Compound, Symmetry, System, measured, Theory, Remark, Calculated electronic band gap [eV]
UNCl, P4/nmm, "(100) surface, 7.6 Å film", -, PBEsol+SOC, doubtful, 0.00
Ti4Ni2P3(010) surface, Amm2, 10.7 Å thin film, -, DFT (PBEsol), -, 0.00
Mg3Y3Au2Ga, P-62m, -, -, r2SCAN meta-GGA, -, 0.00
CuCdHgAlS4, I-4, -, -, HSE06 hybrid DFT, -, 1.80
CdSnS2(11-20) surface, P63mc, 10.2 Å thin film, -, mBEEF, -, 1.85
RbAmO2F2, R-3m, "(11-20) surface, 8.5 Å film", -, DFT (PBEsol), doubtful, 0.00
Hf2TiNbN4, I-4m2, -, -, DFT (PBEsol), -, 0.00
antifluorite Li2S(110) surface, -, 22.1 Å thin film, -, DFT (PBEsol), -, 3.31
SrAu3(11-20) surface, R-3m, 4.7 Å thin film, -, HSE06 hybrid DFT, -, 0.00
ordered YPt2In0.5Ga0.5(10-10) surface, P-3m1, 3.8 Å thin film, -, HISS+SOC, -, 0.00
LaAg3Sb2(10-10) surface, P-3m1, 12.0 Å thin film, -, HSE06 hybrid DFT, -, 0.00
Sc4GeO8(100) surface, C2/m, 10.1 Å thin film, -, EV93, -, 4.29
HfPtGe, Pnma, -, -, r2SCAN meta-GGA, -, 0.00
Mo2C(010) surface, Pnnm, 13.0 Å thin film, "bulk Mo2C (phase not stated): band gap = 0 eV (a metal, no gap)", DFT (PBEsol), -, 0.00
CaPd4Ga2Al, R-3m, "(10-10) surface, 5.0 Å film", -, AM05, -, 0.00
Mg3Sn5O8, P4mm, -, -, GW (G₀W₀@r2SCAN), -, 1.83
PdNi5, P-6m2, "(11-20) surface, 5.1 Å film", -, HISS, -, 0.00
Cd2ZnSe3, Imm2, "(010) surface, 6.3 Å film", "bulk Cd2ZnSe3 (alloy, P63mc): band gap = 1.99 eV (295 K, photoluminescence)", HSE06 hybrid DFT, -, 2.35
Rh5Pd, P4/mmm, -, -, r2SCAN meta-GGA, -, 0.00
Hf3SnO8, P2, -, -, HSE06 hybrid DFT, -, 5.50
Ti4CdCu, Pmmn, -, -, HSE06 hybrid DFT, -, 0.00
Ta3VO10, P1, -, -, r2SCAN meta-GGA, -, 2.30
EuAuZn2Ge, Fmm2, -, -, rev-vdW-DF2+U, -, 0.00
Y2ZrAs3(110) surface, I4/mmm, 5.6 Å thin film, -, HSE06 hybrid DFT, -, 0.00